cobalt [Im-3m, no. 229] by WC+SOC → DOS within ~0.2 eV of EF 1.512 states/eV per atom, Fermi velocity averaged over the Fermi surface 3.156 10⁵ m/s, maximum site-projected spin moment 1.809 μ_B [measured: Co (Im-3m): ordered moment = 1.7 μB (film, for Co)]
NiPtFe2 [Pmm2, no. 25] by EAM (force field) → arithmetic mean of the Voigt and Reuss shear moduli 44.75 GPa, isotropic Young's modulus in the Voigt–Reuss–Hill (VRH) scheme 123.7 GPa, Poisson's ratio (Hill) 0.382, longitudinal wave speed cL in a polycrystal 4.256 km s⁻¹, shear sound speed (polycrystalline) 1.861 km s⁻¹, Debye temperature from elastic wave velocities 275.3 K
CaF2-type nickel disilicide, -2% uniaxial deformation along [110] by PET-MAD-S 1.6 (machine-learned potential) (remark: without LO-TO splitting) → highest phonon wavenumber at q = 0 (without LO–TO splitting) 353 cm-1
ordered Mg0.2Zn0.8Se0.2Te0.8 [Imm2, no. 44], +2.4% uniaxial deformation along [001] by HSEsol → calculated minimum direct band gap 1.875 eV
In2CaSe4 [I-4, no. 82] by DFT (PBEsol) → ΔHf -0.87 eV atom⁻¹
PbSi4C5 [I-4m2] by DFT (PBEsol) → ΔHf 0.18 eV atom⁻¹
B2 AgMg [Pm-3m] by DFT (PBEsol) → DOS within ~0.2 eV of EF 0.284 states/eV per atom, Fermi velocity averaged over the Fermi surface 13.04 10⁵ m/s, arithmetic mean of the Voigt and Reuss shear moduli 36.27 GPa, isotropic Young's modulus in the Voigt–Reuss–Hill (VRH) scheme 93.62 GPa, C11 95.75 GPa, C12 63.95 GPa [measured: C11 = 84 GPa (B2, single crystal, 298 K), C12 = 56 GPa (B2, single crystal, 298 K)]
GeBi3SbTe7 [P3m1, no. 156] by r2SCAN+rVV10 → electron effective mass m* 0.16 mₑ
In2EuSi2 [P4mm, no. 99] by r2SCAN meta-GGA → maximum site-projected spin moment 6.521 μ_B
Hf2AlKO6 [P4/mmm, no. 123] by DFT (PBEsol) → ΔHf -2.50 eV atom⁻¹
Nb2CN [R-3m, no. 166] by SevenNet-l3i5 (machine-learned potential) → volume per atom 11.2 Å³/atom
hafnium germanate [Pnc2, no. 30] by DFT-LDA (remark: doubtful: it relaxed to a cell whose proportions differ from the given one's by over 8%) → harmonic mean of the directional hole effective masses 2.380 mₑ
Zr4AlInN2 [P-6m2] by DFT (PBEsol) → ΔHf -1.23 eV atom⁻¹
ordered Cd0.8Hg0.2Te [Imm2, no. 44] by DFT (PBE) → volume per atom 36.0 Å³/atom
SnMnCu2 [Ama2, no. 40], +0.5% uniaxial deformation along [100] by DFT (PBEsol) (remark: not the ground state) → volume per atom 14.0 Å³/atom [measured: unstrained SnMnCu2 (Fm-3m): volume = 14.72 Å³/atom (diffraction)]
InPtLaSi2 [Pmm2, no. 25], +1% uniaxial deformation along [100] by PET-OMat-S (machine-learned potential) → energy difference ΔE with respect to the unstrained lattice 0.615 meV per atom, tension-positive uniaxial stress 0.932 GPa
ReTiMo2Te8 [Pmm2] by DFT (PBE) (remark: doubtful: it includes the strain energy of another functional's geometry) → ΔHf -0.17 eV atom⁻¹
SnSi5 [P3m1, no. 156] by PET-OMat-S (machine-learned potential) → compression modulus 74 GPa
ordered W0.5Mo0.5S2 [Cm, no. 8], (100) biaxial strain, ε = -1.2% by PBE+D3(BJ) → harmonic mean of the directional hole effective masses 0.725 mₑ, energy difference ΔE with respect to the unstrained lattice 4.872 meV per atom, direction-averaged in-plane stress σip (positive for tension) -3.657 GPa
ordered CdSe0.5Te0.5 [P3m1, no. 156], under biaxial strain of +3% in the (0001) plane, other dimensions fixed by r2SCAN meta-GGA → lowest Γ-point phonon frequency excluding acoustic modes (imaginary reported as negative) 34.56 cm-1
InAg2 [P63/mmc, no. 194] by DFT (PBE) → volume per atom 19.8 Å³/atom
ordered Ta0.25Nb0.75O2 [Pmmm, no. 47], (001) biaxial strain, ε = +1.5% by MACE-MPA-0 (machine-learned potential) → energy difference ΔE with respect to the unstrained lattice 6.711 meV per atom, direction-averaged in-plane stress σip (positive for tension) 5.634 GPa
ordered Ge0.75Si0.25 [P3m1, no. 156], [1-100]–[0001] shear strain: +5.4% by Tersoff (force field) → lowest Γ-point phonon frequency excluding acoustic modes (imaginary reported as negative) 114.9 cm-1
MoTiSSe3 [P3m1, no. 156] by r2SCAN+rVV10 (remark: doubtful: it includes the strain energy of another functional's geometry) → ΔHf -0.99 eV atom⁻¹
Ag3Cu2NiSn2 [Pmm2] by r2SCAN meta-GGA → volume per atom 16.3 Å³/atom
silica [P1, no. 1], under biaxial strain of +1% in the (001) plane, other dimensions fixed by DFT (PBEsol) (remark: doubtful) → harmonic mean of the directional hole effective masses 4.610 mₑ
Sr3FeSn2Sb [Cmce] by DFT (PBE) → calculated E_CBM − E_VBM over the mesh k-points only (may exceed the true Eg, taken as 0 if below 0.1 eV) 0.00 eV
indium(I) iodide, 2D slab, uniaxially strained in-plane by +1%, normal to a shortest lattice vector by DFT (PBE) → conduction band minimum below the vacuum level 2.79 eV
SnAlAu5Ag [R3m, no. 160], in the AgCu5AlSn lattice by DFT (PBEsol) → DOS within ~0.2 eV of EF 0.234 states/eV per atom
theta-tantalum nitride, +3.6% uniaxial deformation along [0001] by r2SCAN meta-GGA → DOS within ~0.2 eV of EF 0.027 states/eV per atom, energy difference ΔE with respect to the unstrained lattice 33.26 meV per atom, tension-positive uniaxial stress 26.95 GPa
WTi [Cmmm, no. 65], under biaxial strain of +2% in the (001) plane, other dimensions fixed by DFT (PBE) → DOS within ~0.2 eV of EF 1.376 states/eV per atom, Fermi velocity averaged over the Fermi surface 4.020 10⁵ m/s
B8N7P [Cm, no. 8] by DFT (PBE) → ΔHf -0.87 eV atom⁻¹